1. Ca2Ag3Ga (R-3m): r2SCAN+rVV10 calculated band gap 0.00 eV
2. TaBAsO (P4/nmm), on the lattice of VBAsO: SCAN density of states within about 0.2 eV of the Fermi level 0.630 states/eV per atom
3. PtPdSi2 (P2_1/m), +2.4% biaxial strain in the (010) plane: DFT-r2SCAN density of states within about 0.2 eV of the Fermi level 0.256 states/eV per atom, mean in-plane stress, positive in tension 4.781 GPa
4. Hf2Ni2GaBi (P-4m2): DFT-r2SCAN volume 18.2 Å³ per atom
5. PbMg2Cl6 (P-31m): DFT-r2SCAN volume 25.1 Å³ per atom
6. Ag2AuIn4 (C2/m): DFT-PBEsol volume 22.4 Å³ per atom
7. Mn6ZnSn (Pm), at 2 GPa: DFT-HSE06 calculated band gap 0.00 eV
8. TaTi3Bi2P2 (P3m1): DFT-r2SCAN density 8.818 g/cm³, mean distance to the nearest neighbour 2.564 Å, lattice constant a 3.691 Å, lattice constant c 12.84 Å, mean distance from the Ta site to its 3 nearest neighbours 2.466 Å
9. Ba2CoOsO6 (Fm-3m): PBEsol+SOC (remark: not the ground state) magnetic moment 0.37 μB per atom
10. BaNaSeF (P4/nmm): SevenNet-0 (machine-learned potential) elastic constant C44 15.56 GPa, Poisson's ratio (Hill average) 0.302, longitudinal speed of sound in a polycrystal 3.700 km/s, transverse speed of sound in a polycrystal 1.971 km/s, elastic Debye temperature 223.7 K
11. ordered Mg0.5Zn0.5PbTe2 (Pmm2): B3LYP calculated band gap 1.55 eV
12. ordered In0.25Al0.75Sb0.5As0.5 (R3m), -0.75% biaxial strain in the (0001) plane: mBEEF volume 27.0 Å³ per atom
13. LiSr2AgP2 (P-6m2): DFT-r2SCAN volume 22.8 Å³ per atom
14. ZnIn4P4O (R3m): DFT-PBEsol formation energy -0.29 eV per atom
15. VAu4 (C2/m): rMS-RPBEl density of states within about 0.4 eV of the Fermi level 0.509 states/eV per atom, largest spin moment on one atom 2.072 μB; vs experimental value: VAu4 (I4/m): ordered moment = 1 μB (for V, pulsed-field magnetization)
16. Eu2AgAuAs2 (P-6m2), +3% uniaxial strain along [1-100]: DFT-r2SCAN density of states within about 0.2 eV of the Fermi level 0.844 states/eV per atom, spin polarisation near the Fermi level 96.95 %, largest spin moment on one atom 6.537 μB, energy relative to the unstrained cell 6.333 meV/atom, uniaxial stress, positive in tension 2.913 GPa
17. ScHfTaO6 (P-31c), -0.75% biaxial strain in the (0001) plane: DFT-HSE06 strain normal to the (0001) plane 0.827 %
18. Zr3RuZn2 (I4/mmm), I4/mmm order with 67% unlike pairs: DFT-HSE06 calculated band gap 0.00 eV
19. Pt7Co (I4/mmm): PBEsol+DMFT (remark: not the ground state) largest lasting moment of a d shell in the paramagnet 1.895 μB, largest instantaneous moment of a d shell 2.013 μB
20. Mo4Co3Ir (Pmm2): SCAN density of states within about 0.2 eV of the Fermi level 0.885 states/eV per atom
21. LaCsSeTe (R3m): DFT-HSE06 calculated band gap 2.39 eV
22. ZrMn6AlIn3Sn2 (P-6m2), no spin: MS-PBEl calculated band gap 0.00 eV
23. DyCu3B2 (P6/mmm): DFT-HSE06 (remark: doubtful) density of states within about 0.2 eV of the Fermi level 0.634 states/eV per atom
24. KFeTa2O6 (Fm-3m): DFT-r2SCAN (remark: not the ground state; doubtful: the run may have ended in a false, metastable or unconverged electronic or spin state) formation energy -2.39 eV per atom